PbAl2HfO6 (space group Imm2) by MACE-MPA-0+D3(BJ) (machine-learned potential) => volume 10.7 Å³ per atom
cubic ordered Ba0.5Ca0.5TiO3 (space group Fm-3m, no. 225), biaxially strained by +1.2% in the (001) plane by GGA-PBEsol => volume 12.2 Å³ per atom
FeB-type HfSi (space group Pnma), +2% uniaxial strain along [100] by GGA-PBEsol => volume 16.8 Å³ per atom; vs observed: unstrained HfSi (Pnma): volume = 16.97 Å³/atom (diffraction)
orthorhombic AuAgTe (space group Cmcm, no. 63) by GGA-PBEsol => volume 24.5 Å³ per atom
CuAu-I-type GaSb0.5As0.5 by PET-OMat-S (machine-learned potential) => volume 26.9 Å³ per atom
ScTaPd6 (space group P4/mmm), +3% uniaxial strain along [110] by PET-OMat-S (machine-learned potential) => volume 16.0 Å³ per atom
Li8HfO6 (space group R-3) by GGA-PBEsol => volume 8.7 Å³ per atom
trigonal Zr6CN5 (space group P-3m1, no. 164) by GGA-PBE => volume 12.3 Å³ per atom
Co2ZrSi2 (space group I4/mmm), -3% biaxial strain in the (001) plane by PET-OMAD-S (machine-learned potential) => volume 12.7 Å³ per atom
1T-tin(IV) selenide (space group P-3m1, no. 164) by r2SCAN+rVV10 => volume 26.4 Å³ per atom; vs observed: volume = 25.64 Å³/atom (diffraction)
Mg6S3Te2Se (space group P31m) by DFT-LDA => volume 25.7 Å³ per atom
hexagonal ordered W0.5Mo0.5STe (space group P-6m2, no. 187) by MACE-MPA-0+D3(BJ) (machine-learned potential) => volume 20.8 Å³ per atom